Computed values

CuHg<sub>2</sub>GaSeS<sub>3</sub> [#1] | DFT-PBEsol | volume 22 Å3/atom
Na<sub>2</sub>CdSnS<sub>4</sub> [#82], +1.12% shear strain between [110] and [001] | DFT-PBEsol | theoretical bandgap 1.9 eV
SiO<sub>2</sub> (silica) [#40] | DFT-r2SCAN | volume 15 Å3/atom; vs observed: SiO2 (P3221): volume 13.03 Å³/atom (diffraction)
NiAlGe [#216], +0.8% uniaxial strain along [110] | HSEsol | theoretical bandgap 0.0 eV
Na<sub>2</sub>LiRhCl<sub>6</sub> [#146] | r²SCAN+D3(BJ) | volume 23 Å3/atom
ScZrV<sub>2</sub>P<sub>2</sub> [#107] | PBEsol+DMFT | highest long-lived on-site d-electron moment in the paramagnetic (PM) phase 0.117 μ_B | highest instantaneous on-site magnetic moment of the d electrons 1.813 μ_B | effective mass enhancement 1.174
GaN (gallium nitride), +2% biaxial strain in the (11-20) plane | GFN1-xTB (tight binding) | volume 13 Å3/atom; vs observed: unstrained GaN (P63mc): volume 11.52 Å³/atom (diffraction)
ScInAlN3 [P3m1] | DFT (LDA) | electron effective mass m* 0.51 m0
PbGeTe<sub>4</sub> [#97] | DFT-r2SCAN | mean density of states in a window of roughly ±0.4 eV centred on E<sub>F</sub> 0.183 states/eV per atom | ω<sub>max</sub>(Γ) of the simulation cell 176.4 cm-1
monoclinic wolframite scandium niobate | DFT-PBEsol | bulk elastic modulus 174 GPa
Lu<sub>2</sub>O<sub>2</sub>Te [#164], +0.5% biaxial strain in the (10-10) plane | r²SCAN+D4 | strain energy per atom 0.610 meV per atom | average of the two in-plane principal stresses (tension taken as positive) 1.097 GPa
N<sub>3</sub>SO<sub>2</sub>F (fluorosulfuryl azide) [#9], at 0.5 GPa | HSE06+D3(BJ) (remark: without LO-TO splitting) | highest phonon wavenumber at q = 0 (without LO–TO splitting) 2358 cm-1
Ru<sub>3</sub>RhAl<sub>4</sub> [#65] | HISS | mean density of states in a window of roughly ±0.2 eV centred on E<sub>F</sub> 0.253 states/eV per atom
WOF<sub>3</sub> [#63] | DFT-r2SCAN | theoretical bandgap 0.0 eV
ZnSiPSb [Cc], -1.5% biaxial strain in the (001) plane | DFT-PBEsol | volume 22 Å3/atom
KLa<sub>2</sub>NbO<sub>6</sub> [#12] | DFT-PBEsol | lowest zone-center optical phonon frequency (negative if imaginary) 93.49 cm-1
LaInAl [P63/mmc] | DFT-PBEsol | Voigt–Reuss–Hill shear modulus 46.45 GPa | modulus of elasticity (Hill average) 112.5 GPa | c<sub>11</sub> 139.5 GPa | c<sub>12</sub> 32.78 GPa | c<sub>13</sub> 46.24 GPa | c<sub>33</sub> 74.22 GPa
Be<sub>2</sub>MgHgSe<sub>4</sub> [#82] | PET-OMat-S (machine-learned potential) | c<sub>44</sub> 37.18 GPa | ν<sub>VRH</sub> 0.286 | polycrystalline longitudinal sound velocity 4.258 km/s | aggregate shear-wave velocity V<sub>S</sub> 2.330 km/s | Θ<sub>D</sub> (elastic) 274.9 K
Mg2Si [Fm-3m], +2% biaxial strain in the (111) plane | TM | strain energy per atom 6.969 meV per atom | average of the two in-plane principal stresses (tension taken as positive) 2.599 GPa
Sr<sub>2</sub>YScAg<sub>4</sub>Zn<sub>2</sub> [#21] | DFT-HSE06 | theoretical bandgap 0.0 eV
Nb<sub>5</sub>In [#189], on the lattice of Zr5In | DFT-PBEsol | out-of-plane (c-axis) ρλ product 11.31 10⁻¹⁶ Ω m²
Rb4Pd2Se3S [Cm] | r²SCAN+D3(BJ) (remark: doubtful: it includes the strain energy of another functional's geometry) | formation energy referenced to the Immm phases of Rb<sub>2</sub>PdS<sub>2</sub> and Rb<sub>2</sub>PdSe<sub>2</sub> 3.924 meV per atom
Sn<sub>3</sub>PbS<sub>2</sub>Se<sub>2</sub> [#12] | MACE-MPA-0 (machine-learned potential) | Voigt–Reuss–Hill shear modulus 20.08 GPa | modulus of elasticity (Hill average) 53.00 GPa | ω<sub>max</sub>(Γ) of the simulation cell 188.7 cm-1 | formation energy referenced to the C2/m phases of Pb<sub>2</sub>SSe and Sn<sub>2</sub>SSe 2.585 meV per atom | ν<sub>VRH</sub> 0.320 | polycrystalline longitudinal sound velocity 3.544 km/s
Ti<sub>3</sub>Cr<sub>2</sub>Si<sub>2</sub>C<sub>7</sub> [#160] | PBEsol+DMFT | theoretical bandgap 0.0 eV
MgScZnSn [#216] | DFT-r2SCAN | formation energy from the elements -0.2 eV atom⁻¹
NaNCO [#160] | MACE-MPA-0 (machine-learned potential) | formation energy from the elements -1.1 eV atom⁻¹; vs observed: formation enthalpy -405 kJ/mol (298.15 K, critically evaluated thermochemical data)
KGaH<sub>4</sub> (potassium gallium hydride) [#216] | GAM | ε<sub>s</sub> 8
Zn6SeTe5 [R3] | DFT-PBEsol | formation energy from the elements -0.4 eV atom⁻¹
Ba<sub>2</sub>MgInZn<sub>2</sub>Ga<sub>4</sub> [#21], -1.5% biaxial strain in the (001) plane | DFT-PBEsol | volume 23 Å3/atom
V<sub>2</sub>Ru<sub>3</sub> [#139] | r²SCAN-L | theoretical bandgap 0.0 eV
ZrCdZn2 [F-43m] | PET-OMAD-S (machine-learned potential) | polycrystalline longitudinal sound velocity 3.892 km/s | aggregate shear-wave velocity V<sub>S</sub> 1.507 km/s | Θ<sub>D</sub> (elastic) 196.4 K
LaHAt2 [P63/mmc, #194] | rVV10 | volume 32 Å3/atom